CdNi2Sr in R-3m | r²SCAN (remark: doubtful) | Fermi-surface average of v_F: 4.848 10⁵ m/s
ordered Sr0.5Ca0.5S3 in P-4 | GGA-PBEsol | computed direct band gap: 1.390 eV
ordered Si0.75Ge0.25O2 in P1 | GGA-PBEsol | highest Γ-point phonon frequency of the simulation cell: 1143 cm-1 | E_mix (ref. GeO2 and SiO2, both Ama2): 7.107 meV atom⁻¹
Mg2PtSi in P63/mmc | HSE06 | computed energy gap: 0.00 eV
diamond cubic Sn, (001) in-plane biaxial strain of +3% | PBEsol+D3(BJ) | V/N: 34.6 Å³/atom [measured: unstrained Sn (Fd-3m): volume = 34.19 Å³/atom (diffraction)]
GeHfO4 in I41/amd | PET-OMAD-S (machine-learned potential) | compression modulus: 210 GPa [measured: GeHfO4 (I41/a): bulk modulus = 242 GPa (high-pressure angle-dispersive powder X-ray diffraction)]
Li3MoO3F3 in R3 | DD-PBE0 | computed direct band gap: 7.451 eV
Ta2HfW5 in P-4m2 | revTPSS | density of states within about 0.2 eV of the Fermi energy: 0.714 states/eV per atom
Si2TaTi in P2/m | r²SCAN | mass per unit volume: 7.741 g/cm3 | avg. NN distance r_NN: 2.709 Å | lattice parameter a: 4.609 Å | b-axis lattice constant: 2.849 Å | unit cell dimension c: 4.949 Å | β (conventional cell): 109.8 deg
Mo3SSe3Te2 in P3m1 | LDA | ΔE_f: -0.42 eV per atom
ordered Mg0.25Cd0.5Zn0.25S in Pmm2 | LDA | computed energy gap: 1.48 eV
BaCa2F6 in Immm, fixed BaPb2F6 cell | HSE06 | computed energy gap: 8.19 eV